Computed values

Q: What does MACE-MPA-0 (machine-learned potential) give for Ba5Bi2OSe (P4/mmm)?
A: The bulk modulus B is 30 GPa.

Task: estimate the r²SCAN result for Zr3Ta2Al (Cmmm).
Answer: average distance between Zr and its 8 nearest neighbours 3.005 Å

Task: estimate the LDA result for LaGa2AlSb4 (C2/m) (remark: doubtful: it includes the strain energy of another functional's geometry).
Answer: formation energy per atom -0.18 eV per atom

Q: What does r²SCAN give for Nb3WAl2 (P4/mmm)?
A: The lattice parameter a is 3.374 Å, the c lattice constant is 8.832 Å, the ρ is 8.530 g/cm3, the mean nearest-neighbour (NN) spacing is 2.798 Å and the average distance between Nb and its 8 nearest neighbours is 2.803 Å.

Task: estimate the LDA result for ordered SnS0.5Se0.25Te0.25 (C2/m).
Answer: volume 25.5 Å³ per atom

Q: What does PBEsol give for ordered AlP0.5As0.5 (P3m1) (biaxial ε∥ = -1.2%, (0001) plane)?
A: The lowest ω_opt(Γ) (< 0 if imaginary) is 80.91 1/cm, the average κL at 300 K is 45.81 W/mK, the κph(300 K) perpendicular to the c axis is 50.10 W/mK, the κph ∥ c at 300 K is 37.22 W/mK and the lattice thermal conductivity (κxx + κyy + κzz)/3 at 300 K with one isotope per element is 45.81 W/mK.

Q: What does r²SCAN give for InFeB2O6 (R-3) (remark: not the ground state; doubtful)?
A: The CBM effective mass is 3.31 m_0.

Q: What does MACE-MPA-0 (machine-learned potential) give for MgY3S (Pm-3m)?
A: The bulk modulus B is 60 GPa.

Task: estimate the r²SCAN result for SiGe (Fmmm).
Answer: volume 22.6 Å³ per atom

Task: estimate the r²SCAN result for AgHg2InTe4 (I-42m).
Answer: formation energy per atom -0.29 eV per atom

Task: estimate the LDA result for WTa3 (Cmmm).
Answer: calculated bandgap 0.00 eV

Task: estimate the r²SCAN+D3(BJ) result for P (R-3m) (at a pressure of 4 GPa).
Answer: volume 20.3 Å³ per atom
Experimentally, P (Cmce) at ambient pressure has a volume of 19.03 Å³/atom (293 K, diffraction).